A free-standing 2D crystal of S2 W1 (+1% in-plane uniaxial strain perpendicular to the shortest lattice vector) was studied in DFT (r2SCAN), where its electron affinity equals 4.10 eV.
Cu2 Ga1 In1 Se4 [I-4] ((001) in-plane biaxial strain of +1.5%) was studied in CHGNet 0.3.0 (machine-learned potential), where its volume equals 24.0 Å³/atom.
When unstrained MgO (Fm-3m) is measured, the refractive index is 1.74 (at 589 nm). When unstrained MgO (rocksalt, Fm-3m) is measured, the electronic permittivity is 2.95 (single crystal, 295 K, infrared reflectance). Within DFT (PBE), rock-salt MgO ((111) in-plane biaxial strain of -2.4%) is found to have a lowest optical phonon at the zone centre (negative if imaginary) of 408.0 cm⁻¹, a mean electronic relative permittivity of 3.116, a long-wavelength refractive index (mean over directions) of 1.765 and a birefringence (extraordinary less ordinary index) of 0.014.
Within DFT (PBE), C6 Nb2 Sr1 Ta1 [Cm] ((010) in-plane biaxial strain of -3.6%) is found to have a calculated band gap of 0.00 eV.